First-principles data

manganese indium zinc nitride Mn$_{6}$InZnN$_{2}$ (space group P4/mmm)
functional: DFT-LDA
cell volume per atom: 10.5 Å^3/atom

scandium gallium aluminum oxide ScGa$_{2}$AlO$_{6}$ (space group Cm)
functional: DFT (PBEsol)
cell volume per atom: 10.9 Å^3/atom

brownmillerite barium indate, +1% strain applied along the [001] axis
functional: MACE-MPA-0+D3(BJ) (machine-learned potential)
cell volume per atom: 17.5 Å^3/atom
measured: unstrained Ba2In2O5 (Ima2): volume = 16.97 Å³/atom (diffraction)

silver chromite (AgCrO$_{2}$) (space group C2/m)
functional: PBE+U
cell volume per atom: 12.5 Å^3/atom
measured: AgCrO2 (R-3m): volume = 11.90 Å³/atom (diffraction)

yttrium metaborate (YB$_{3}$O$_{6}$) (space group Ibam)
functional: DFT (PBEsol)
cell volume per atom: 9.7 Å^3/atom

Ge$_{3}$N$_{2}$ (space group R3m)
functional: r²SCAN+rVV10
cell volume per atom: 13.6 Å^3/atom

barium silver selenide BaAg$_{2}$Se$_{2}$ (space group P$\bar{3}$m1)
functional: AM05
cell volume per atom: 25.5 Å^3/atom

ZrMoN2 (space group P-3m1), +1% uniaxial strain along [1-100]
functional: DFT (PBE)
cell volume per atom: 11.2 Å^3/atom